[PBE] F2Pb [P212121, orthorhombic]: calculated band gap = 4.25 eV; vs expt.: F2Pb (cubic, Fm-3m): band gap 5.0 eV
[PBE] simple cubic Se, pressurized to 4.5 GPa: calculated band gap = 0.00 eV; vs expt.: Se (P3121) at ambient pressure: band gap 1.8 eV (298 K)
[optB86b-vdW] HgNi2Se3 [P-3m1, trigonal]: calculated band gap = 0.00 eV
[HSE06@PBE] Al3Ga3In2N8 [Pm, monoclinic], (001) plane strained biaxially by -1%: calculated band gap = 2.23 eV
[HSE06@PBE] SiO2 [Ima2], +2.25% biaxial strain in the (100) plane, other dimensions held: calculated band gap = 7.37 eV; vs expt.: unstrained SiO2 (amorphous, fused silica): band gap 9.0 eV (298 K)
[HSE06@PBE] AlAs4GaIn2 [Cm, monoclinic]: calculated band gap = 0.90 eV
[PBE0@PBE] AlAsBN [P-6m2, hexagonal]: calculated band gap = 1.56 eV
[PBEsol0] CdNbO7VZn [P1, triclinic], (001) plane strained biaxially by -1%: calculated band gap = 5.12 eV
[PBE+D3(BJ)] ordered Sn0.5Ge0.5Se2 [P-3m1, trigonal], (0001) plane strained biaxially by +1%: calculated band gap = 0.00 eV
[HSE06@PBE] Al2TaNbO8 [Cm], +2.4% biaxial strain in the (010) plane: calculated band gap = 5.73 eV
[PBE] CHfN2Zr2 [C2, monoclinic], +2.4% [010] uniaxial strain: calculated band gap = 0.00 eV
[HSE06@PBE] B2HgO6Zr [R-3, rhombohedral]: calculated band gap = 3.88 eV
[SCAN] GeO2 [Cc, monoclinic]: calculated band gap = 3.61 eV; vs expt.: GeO2 (rutile, P42/mnm): band gap 4.6 eV (single crystal, spectroscopic ellipsometry)
[LDA] BFeNi [Ima2, orthorhombic], +2.4% uniaxial deformation along [010], cell otherwise fixed: calculated band gap = 0.00 eV
[vdW-DF-C09] HfMoS4 [P-6m2, hexagonal], (0001) plane strained biaxially by -1%: calculated band gap = 0.00 eV
[HSE06@PBE] GeSi3O8 [C2]: calculated band gap = 6.83 eV
[PBEsol] S3Se4Sn4Te, 2D slab, constrained to the Zr4Se4TeS3 lattice: calculated band gap = 0.57 eV
[r²SCAN] Cd4HgTe5 [Imm2], +1.5% uniaxial strain along [100]: calculated band gap = 0.72 eV; vs expt.: unstrained Cd4HgTe5 (alloy, F-43m): band gap 1.05 eV (300 K, optical transmission)
[rev-vdW-DF2] B2GaN2P [P3m1, trigonal]: calculated band gap = 0.00 eV
[LAK] AlGaN8Y6 [P3m1, trigonal]: calculated band gap = 1.73 eV
[MS2] PtSn4 [Ccce, orthorhombic], -1.5% [001] uniaxial strain: calculated band gap = 0.00 eV; vs expt.: unstrained PtSn4 (orthorhombic PtSn4 type, Ccce): band gap 0 eV (metallic, no gap)
[PBE] Ru2IrNiSi8 [R3m], at 5 GPa: calculated band gap = 0.00 eV
[HSE06] Ag2K2SeTe [P4mm, tetragonal]: calculated band gap = 1.25 eV
[PBE0@PBE] GeSiO4 [Cmmm], at 1.5 GPa: calculated band gap = 5.89 eV
[LAK] AuPdSn2 [P-3m1, trigonal], +2% uniaxial deformation along [0001], cell otherwise fixed: calculated band gap = 0.00 eV
[HSE06@PBE] GeSi5 [Pmma, orthorhombic]: calculated band gap = 1.14 eV
[HSEsol] HfO5Se [Pnma, orthorhombic]: calculated band gap = 4.44 eV
[HSE06@PBE] ordered CdS0.75Se0.25 [Pm, monoclinic]: calculated band gap = 1.83 eV
[r²SCAN] NiS [Fm-3m, cubic], (001) plane strained biaxially by +0.5%: calculated band gap = 0.00 eV; vs expt.: unstrained NiS (hexagonal NiAs-type, low-temperature phase, P63/mmc): band gap 0.15 eV (single crystal, optical reflectivity)
[PBE] Cu4ScY3 [Im-3m, cubic], (111) plane strained biaxially by +1%: calculated band gap = 0.00 eV
[HSE06] GaSc4N5 [R-3m]: calculated band gap = 1.41 eV
[optB88-vdW] NbS2 [R-3m, rhombohedral]: calculated band gap = 0.00 eV; vs expt.: NbS2 (phase not stated): band gap 0 eV (a metal, no gap)